DFT results

compound & symmetry & system & measured & method & remark & result \\
\hline
ordered Sc$_{0.6}$In$_{0.4}$N (110) surface & #139 & 9.1 Å thick layer & - & DFT (PBEsol) & - & ionization potential (IP) 4.20 eV \\
C40 VSi$_2$ (0001) surface & #181 & 4.2 Å thick layer & - & DFT (PBEsol) & - & electronic DOS in a window of about ±0.2 eV centered on the Fermi energy 0.793 states/eV per atom \\
Pb$_2$ZrTiO$_6$ & #8 & neutral Pb-site vacancy ($\mathrm{V_{Pb}}$) (site 1 of 2), 30-atom host supercell, chemical potentials taken from the elemental phases & - & r2SCAN+rVV10 & doubtful: it includes the strain energy of another functional's geometry & defect formation energy 5.29 eV \\
Be$_2$YN$_2$Br & #187 & Br-site Se ($\mathrm{Se_{Br}}$), substitution level 1/4 & - & r2SCAN meta-GGA & - & lattice parameter a 3.108 Å; c 8.845 Å; average bond length at the dopant site (2 nearest neighbors) 2.203 Å; ΔV$_{atom}$/V$_{atom}$ -1.462 % \\
YSc5N6 & P-3m1 & - & - & revTPSS & - & electronic DOS in a window of about ±0.4 eV centered on the Fermi energy 0.036 states/eV per atom \\
NiSnBr$_6$ & #146 & two-dimensional (2D) nanosheet, layer count 1 & - & rev-vdW-DF2 & - & magnetic moment 0.25 μB/atom \\
ordered Si$_{0.5}$Ge$_{2.5}$N$_4$ & #9 & neutral Ge-site vacancy ($\mathrm{V_{Ge}}$) (site 5 of 5), 28-atom supercell & - & DFT (PBEsol) & - & mean radial displacement of the defect's first coordination shell (positive outward) 0.031 Å; maximum host-atom displacement 0.238 Å \\
FeNiB$_2$ & #11 & - & - & vdW-DF-cx & - & electronic DOS in a window of about ±0.2 eV centered on the Fermi energy 0.391 states/eV per atom \\
YScIn$_2$N$_4$ & #12 & - & - & MACE-MPA-0+D3(BJ) (machine-learned potential) & - & lowest zone-center optical phonon frequency (negative if imaginary) 102.1 cm^-1 \\
ordered Sn$_{0.25}$Ge$_{0.75}$ & #156 & neutral Ge-site vacancy ($\mathrm{V_{Ge}}$) (next to 4 Ge), supercell of 36 atoms, under germanium-rich conditions & - & DFT (PBE) & - & defect formation energy 1.07 eV \\
Th$_3$Si$_2$ & #127 & - & formation enthalpy -279.6 kJ/mol, or -0.5796 eV/atom (298 K) & r2SCAN+SOC & doubtful: it includes the strain energy of another functional's geometry & E$_{form}$ -0.70 eV per atom \\
spinel CdIn$_2$O$_4$ & #227 & - & - & DFT (PBEsol) & doubtful & static dielectric constant ε$_0$ 11.1 \\
ordered AlSe$_{0.25}$S$_{0.75}$ & #156 & neutral S-site vacancy ($\mathrm{V_{S}}$) (site 1 of 3), 32-atom host supercell, chemical potentials taken from the elemental phases & - & PET-MAD-S 1.6+D3(BJ) (machine-learned potential) & - & defect formation energy 4.29 eV \\
Ti$_2$NbMoN$_4$ & #156 & neutral N-site vacancy ($\mathrm{V_{N}}$) (next to 3 Nb and 3 Ti), 32-atom supercell & - & DFT (PBEsol) & doubtful & net spin magnetisation per cell 2.262 Bohr magnetons \\
MgTiB$_4$ & #191 & - & - & PET-MAD-S 1.6 (machine-learned potential) & - & E$_{form}$ -0.65 eV per atom \\
Cu$_2$Al$_3$ (0001) surface & #164 & 10.0 Å thick layer & - & EAM (force field) & - & γ$_{surf}$ 0.99 J/m² \\
wurtzite CuCl & #186 & - & volume 21.25 Å³/atom (diffraction) & DFT (PBE) & - & V/N 20.0 Å^3/atom \\
bcc Fe (001) surface & - & 4.3 Å thick layer & - & DFT (PBE) & - & mean NN distance 2.448 Å; vertical distance between the film's topmost and bottommost nuclei 2.812 Å; minimum nearest-neighbour distance 2.448 Å \\
SnGeSi2O8 & P1 & - & - & DFT (PBE) & doubtful & directional harmonic mean hole mass ⟨1/m$_h$*⟩⁻¹ 3.581 m_0 \\
ordered Mg$_{0.5}$Zn$_{0.5}$Te & #156 & - & - & DFT (PBEsol) & - & V/N 30.6 Å^3/atom \\
InGa$_3$Te$_2$S$_2$ & #156 & neutral H interstitial ($\mathrm{H_{i}}$), 32-atom supercell & - & r2SCAN+D3(BJ) & - & calculated HOMO-LUMO energy gap ΔE$_{HL}$ 0.000 eV; calculated largest energy gap near the Fermi level 0.284 eV \\
Sb$_2$Se$_2$Te & #160 & two-dimensional (2D) nanosheet, layer count 1 & - & HSE06 hybrid DFT & - & calculated E$_g$ (direct) 1.292 eV \\
Al3GaTe2SeS & - & sheet & - & DFT (PBEsol) & - & mixing energy relative to isostructural Ga$_4$Te$_2$SeS and Al$_4$Te$_2$SeS sheets -10.90 meV per atom \\
CoCu$_2$ (001) surface & #139 & 16.5 Å thick layer & - & DFT-LDA & - & electronic DOS in a window of about ±0.2 eV centered on the Fermi energy 0.933 states/eV per atom; spin polarization around the Fermi energy -61.11 %; largest single-site spin moment (m$_{max}$) 1.496 Bohr magnetons \\